How well do first-principles methods describe cristobalite-type BPO4 (I-4)?

Lattice constant a
- calculated, r2SCAN+rVV10: 4.305 Å
- calculated, r²SCAN: 4.355 Å
- calculated, DFT-LDA: 4.312 Å
- calculated, optB88-vdW: 4.332 Å
- calculated, BEEF-vdW: 4.398 Å
- calculated, r2SCAN0: 4.338 Å
- calculated, GGA-PBEsol: 4.385 Å
- calculated, GGA-PBE: 4.439 Å
- calculated, r2SCAN+D4: 4.32 Å
- calculated, PBE0: 4.392 Å
- calculated, rVV10: 4.351 Å
- calculated, HSE06+D3: 4.321 Å
- calculated, vdW-DF3-opt2: 4.324 Å
- calculated, HSE: 4.388 Å
- expt.: 4.33 Å (powder, X-ray diffraction)
- expt.: 4.345 Å (powder, 295 K, X-ray diffraction)
- expt.: 4.332 Å (high-cristobalite type, X-ray diffraction)
- expt.: 4.342 Å (tetragonal)

Electronic dielectric constant
- calculated, PBE0: 2.45
- calculated, BLYP: 2.55
- calculated, B3LYP: 2.43
- calculated, r2SCAN with independent particles and HSE06's gap, on the r2SCAN structure: 2.48
- calculated, DFT-LDA: 2.66
- calculated, r2SCAN+D3: 2.55
- calculated, r²SCAN: 2.53
- calculated, GGA-PBEsol: 2.634
- calculated, HSEsol: 2.48
- calculated, HSE: 2.45
- calculated, r2SCAN, on the r2SCAN+rVV10 structure: 2.56
- calculated, RPBE: 2.57
- calculated, GGA-PBE: 2.591
- calculated, HSE06, on the structure from r2SCAN0: 2.47
- expt.: 2.7 (tetragonal I-4, single crystal, in the basal plane, 300 K, FTIR reflectivity)

Thermal expansion at 300 K
- calculated, fully quasi-harmonic phonons in HSE06 (with r2SCAN's k-mesh correction): 6.1 10⁻⁶/K
- calculated, GGA-PBEsol: 7.263 10⁻⁶/K
- calculated, PET-OMAD-S (machine-learned potential): 3.54 10⁻⁶/K
- calculated, first-order quasi-harmonic phonons in HSE06 (with r2SCAN's k-mesh correction): 6 10⁻⁶/K
- calculated, PBEsol, quasi-harmonic to first order: 6.5 10⁻⁶/K
- calculated, PBEsol, fully quasi-harmonic: 6.6 10⁻⁶/K
- calculated, r²SCAN: 6.638 10⁻⁶/K
- expt.: 9.4 10⁻⁶/K (powder, 298 to 1173 K, high-temperature X-ray diffraction)
- expt.: 9 10⁻⁶/K (298 to 1273 K)

Density
- calculated, r²SCAN: 2.79 g/cm³
- calculated, rev-vdW-DF2: 2.79 g/cm³
- calculated, HSE: 2.73 g/cm³
- calculated, PBE0: 2.74 g/cm³
- calculated, GGA-PBE: 2.656 g/cm³
- calculated, GGA-PBEsol: 2.738 g/cm³
- calculated, r2SCAN0: 2.81 g/cm³
- calculated, r2SCAN+rVV10: 2.85 g/cm³
- expt.: 2.804 g/cm³ (tetragonal, X-ray density, grown by chemical transport)
- expt.: 2.81 g/cm³
- expt.: 2.807 g/cm³ (tetragonal, X-ray density, hydrothermally grown)

Lattice constant c
- calculated, PBE0: 6.658 Å
- calculated, GGA-PBE: 6.711 Å
- calculated, vdW-DF-cx: 6.687 Å
- calculated, HSE: 6.651 Å
- calculated, HSE06+D3: 6.64 Å
- calculated, vdW-DF3-opt2: 6.683 Å
- calculated, HSEsol: 6.629 Å
- calculated, PBE+D3: 6.691 Å
- calculated, vdW-DF2: 6.745 Å
- calculated, r²SCAN: 6.661 Å
- calculated, LAK: 6.658 Å
- calculated, revPBE: 6.743 Å
- calculated, GGA-PBEsol: 6.674 Å
- calculated, DFT-LDA: 6.623 Å
- expt.: 6.65 Å (low-cristobalite)
- expt.: 6.651 Å (tetragonal, ordered low-cristobalite superstructure, 293 K, powder X-ray diffraction with LaB6 standard)
- expt.: 6.645 Å (tetragonal)
- expt.: 6.64 Å (high-cristobalite type, X-ray diffraction)

Volume
- calculated, r²SCAN: 10.51 Å³/atom
- calculated, PBE0: 10.7 Å³/atom
- calculated, HSE: 10.71 Å³/atom
- calculated, PBEsol+D3: 9.897 Å³/atom
- calculated, PBE+D3(BJ): 10.47 Å³/atom
- calculated, DFT-LDA: 10.22 Å³/atom
- calculated, r2SCAN+D3(BJ): 10.32 Å³/atom
- calculated, PBEsol+D3(BJ): 10.36 Å³/atom
- calculated, PET-OMat-S (machine-learned potential): 11 Å³/atom
- calculated, SCAN: 10.45 Å³/atom
- calculated, PET-OMAD-S+D3(BJ) (machine-learned potential): 10.41 Å³/atom
- calculated, SevenNet-0 (machine-learned potential): 11.03 Å³/atom
- calculated, GGA-PBE: 11.01 Å³/atom
- calculated, B3LYP: 11 Å³/atom
- expt.: 10.38 Å³/atom (diffraction)